CuPF6 (copper(I) hexafluorophosphate) (R-3)
functional: r²SCAN
ρ_calc: 3.71 g/cm3
atomization energy per atom: 3.93 eV/atom

ordered Ga0.25Al0.75Sb0.5As0.5 (C2)
functional: r2SCAN+rVV10
rigidity modulus: 38 GPa
Young modulus: 97 GPa

open-framework silicon (Si24) (Cmcm)
functional: r²SCAN
ρ_calc: 2.15 g/cm3
energy above the lowest-energy combination of other phases: 110 meV/atom
atomization energy per atom: 4.56 eV/atom
measured: density 2.163 g/cm³ (Si24); Si (Fd-3m): cohesive energy 439 kJ/mol (enthalpy of atomization)

Ra5Hg3Sb (P21/c)
functional: r2SCAN+D4
E_form: -0.6 eV/atom

AgGaO2 (silver gallium oxide) (Pna2_1)
functional: r²SCAN
atomic volume: 14 Å3/atom
measured: volume 13.59 Å³/atom (293 K, diffraction)

Sr3Mn2O8 (R-3m)
functional: r2SCAN+rVV10
rigidity modulus: 44 GPa
Young modulus: 114 GPa

SbTe3 (Cmcm)
functional: r2SCAN+D4
E_form: 0.1 eV/atom

HgCd2SeS2 (Cmc2_1)
functional: HSE06+D3
E_form: -0.6 eV/atom

LiWMoAl2B2 (Cmcm)
functional: r²SCAN
K_0: 154 GPa

KTlAl2As4S10 (P1), Ge on As's site
functional: derived from HSE06, and from the study of a defect (r2SCAN, against HSE06's band edges, with one trapped carrier's self-interaction removed)
depth of the dopant acceptor level from the nearest band edge: 1.27 eV

CaPd2Ga2 (I4/mmm)
functional: r²SCAN
atomic volume: 19 Å3/atom

LaTh2NbO8(103) surface (I-42m)
functional: r²SCAN
surface energy per unit area: 1.3 J m⁻²

CsRh14Te2 (P4/mmm)
functional: r2SCAN+rVV10
atomic volume: 17 Å3/atom

Zr2VAl3(10-11) surface (R-3m)
functional: GGA-PBEsol
surface energy per unit area: 2.0 J m⁻²

Ba4AcAsS4 (I4/m)
functional: r2SCAN+rVV10
K_0: 49 GPa

SrLa2Ge2Si (Cmcm)
functional: HSE
computed electronic band gap: 0.0 eV

Li5SbTe (P4/mmm), neutral Te vacancy
functional: r2SCAN+rVV10 with the RPA's correction
formation energy of a neutral Te vacancy including the random phase approximation correction: 4.16 eV

Ga23ReB8N32 (P1)
functional: HSE
E_form: -0.5 eV/atom

Cu2MoO4 (I41/amd)
functional: r2SCANh
computed smallest direct band-gap energy E_g,dir: 2.50 eV
ρ_calc: 4.65 g/cm3
energy above the lowest-energy combination of other phases: 65 meV/atom

RbSnBi (P6_3mc)
functional: r2SCAN+rVV10
atomic volume: 40 Å3/atom

Ta3MoS8 (P63/mmc)
functional: r2SCAN+rVV10
E_form: -1.1 eV/atom

Sb3Te2S (P-3m1), neutral S vacancy
functional: r2SCAN+rVV10
change in net spin moment caused by a single vacancy: 0.00 μ_B

Ag2In6Ga2As7Te3 (C2)
functional: r²SCAN
atomic volume: 29 Å3/atom

Mg3Ni2Sn(100) surface (Fd-3m)
functional: r²SCAN
remark: on the second side of (100), next to Ni
energy barrier for H2 dissociation from the molecularly adsorbed state (r²SCAN): 0.01 eV
energy of dissociatively adsorbed H2 with adjacent fragments, using the r²SCAN functional: -0.71 eV